Computed values

1. AgInSe2O8 (C2/m): HSE06 computed widest gap near the Fermi level 3.071 eV, computed gap between filled and empty levels 3.071 eV
2. LaHCl2 (P6_3/mmc, hexagonal), neutral vacant lanthanum site (VLa), calculated in a cell of 32 atoms: DD-r2SCANH computed widest gap near the Fermi level 4.008 eV, computed gap between filled and empty levels 4.008 eV, net spin moment of the cell 1 μB, largest spin moment on one atom 0.511 μB
3. Al6C3N2 (R-3m, rhombohedral), substitutional fluorine impurity at the nitrogen site (FN), 1 out of 8: BLYP computed widest gap near the Fermi level 0.246 eV, computed gap between filled and empty levels 0.246 eV
4. ordered Mg0.125Zn0.875O (I-42m, tetragonal), neutral lithium in an interstitial position (Li_i), calculated in a cell of 32 atoms: HSE06 computed widest gap near the Fermi level 2.450 eV, computed gap between filled and empty levels 0.000 eV
5. K2Ti2O5 (potassium titanium oxide) (C2/m, monoclinic), substitutional phosphorus impurity at the oxygen site (PO) (next to 1 Ti), 1 out of 20: PBEsol computed widest gap near the Fermi level 1.366 eV, computed gap between filled and empty levels 0.285 eV
6. CsAgPbF6 (P312), neutral Li interstitial, 27-atom cell: SOGGA (remark: doubtful: a missing or small moment may come from starting with too little spin, or none) computed widest gap near the Fermi level 0.989 eV, computed gap between filled and empty levels 0.000 eV
7. Ga3AlN4 (Pmm2): B3LYP computed widest gap near the Fermi level 4.019 eV, computed gap between filled and empty levels 4.019 eV [expt.: Ga3AlN4 (alloy, P63mc): band gap 3.95 eV (film, 106 nm, 300 K, spectroscopic ellipsometry)]
8. WMo3Se3Te5 (P1, triclinic), substitutional sulfur impurity at the tellurium site (STe) (site 2 of 5), 1 out of 10: RS-DDH computed widest gap near the Fermi level 0.943 eV, computed gap between filled and empty levels 0.943 eV
9. Ca4SnTe5 (calcium tin telluride) (I4/mmm, tetragonal): PBEsol computed widest gap near the Fermi level 0.656 eV, computed gap between filled and empty levels 0.656 eV
10. Cs4AuH3 (cesium gold hydride) (Pmmm, orthorhombic): HSE06 computed widest gap near the Fermi level 2.439 eV, computed gap between filled and empty levels 2.439 eV
11. LiNbO3-type MgTiO3, substitutional phosphorus impurity at the magnesium site (PMg), 1 out of 8: HSE06 (remark: doubtful) computed widest gap near the Fermi level 2.319 eV [expt.: undoped MgTiO3 (geikielite, R-3): band gap 3.7 eV]
12. LaPS (Pnma, orthorhombic): HSE06 computed widest gap near the Fermi level 0.765 eV, computed gap between filled and empty levels 0.765 eV
13. CdS (cadmium sulfide) (R3m, rhombohedral), substitutional phosphorus impurity at the sulfur site (PS) (site 3 of 3), 1 out of 12: HSE06 (remark: doubtful: a hybrid seldom loses a moment, so this one has probably kept a false state from its start) computed widest gap near the Fermi level 1.725 eV, computed gap between filled and empty levels 0.000 eV, net spin moment of the cell 0.000 μB, largest spin moment on one atom 0.000 μB [expt.: undoped CdS (phase not stated): band gap 2.5 eV (macroscopic crystal)]
14. IrTe6I3 (R-3c, rhombohedral): HSE06+D3 computed widest gap near the Fermi level 1.535 eV, computed gap between filled and empty levels 1.535 eV
15. In2GaAlS6 (indium gallium aluminum sulfide) (C2/c, monoclinic), substitutional thallium impurity at the gallium site (TlGa), 1 out of 4: HSE06 computed widest gap near the Fermi level 2.249 eV, computed gap between filled and empty levels 2.249 eV
16. Sb6S4Se2Te3, neutral vacant antimony site (VSb) (site 5 of 6) in a sheet, calculated in a cell of 30 atoms: PBEsol computed widest gap near the Fermi level 0.390 eV, computed gap between filled and empty levels 0.000 eV
17. ZrSn3S7Se (P3m1, trigonal), neutral sulfur interstitial (S_i), calculated in a cell of 36 atoms: r2SCAN-L computed widest gap near the Fermi level 0.347 eV, computed gap between filled and empty levels 0.347 eV
18. Pb4SnS5 (lead tin sulfide) (C2/m, monoclinic): SCAN+rVV10 computed widest gap near the Fermi level 0.492 eV, computed gap between filled and empty levels 0.492 eV [expt.: Pb0.8Sn0.2S (alloy, Pnma): band gap 1.22 eV (295 K, diffuse reflectance)]
19. ZnGeO3 ilmenite, substitutional niobium impurity at the zinc site (NbZn), 1 out of 8: HSE06 (remark: doubtful: the moment doesn't fit the electron count, so bands are partly filled on this k-mesh) computed widest gap near the Fermi level 4.040 eV, computed gap between filled and empty levels 0.000 eV, net spin moment of the cell 2.75 μB, largest spin moment on one atom 1.975 μB
20. chalcopyrite CuBSe2, substitutional chromium impurity at the copper site (CrCu), 1 out of 8: HSE06 computed widest gap near the Fermi level 1.644 eV, computed gap between filled and empty levels 1.644 eV, net spin moment of the cell 5 μB, largest spin moment on one atom 4.070 μB
21. ScCrS3 (scandium chromium sulfide) (R-3, rhombohedral), neutral scandium-on-chromium antisite (ScCr), calculated in a cell of 30 atoms: HSE06 computed widest gap near the Fermi level 1.823 eV, computed gap between filled and empty levels 1.823 eV, net spin moment of the cell 15 μB, largest spin moment on one atom 2.951 μB
22. Mg2Pb4S3Se3 (P1, triclinic), substitutional chlorine impurity at the sulfur site (ClS) (site 2 of 3), 1 out of 6: PBEsol computed widest gap near the Fermi level 0.437 eV, computed gap between filled and empty levels 0.000 eV
23. BaCF (C2/m, monoclinic): WC computed widest gap near the Fermi level 3.219 eV, computed gap between filled and empty levels 3.219 eV
24. ordered Ge1.5Si1.5N4 (P-6, hexagonal), substitutional tin impurity at the silicon site (SnSi), 1 out of 6: HSE06 computed widest gap near the Fermi level 4.345 eV, computed gap between filled and empty levels 4.345 eV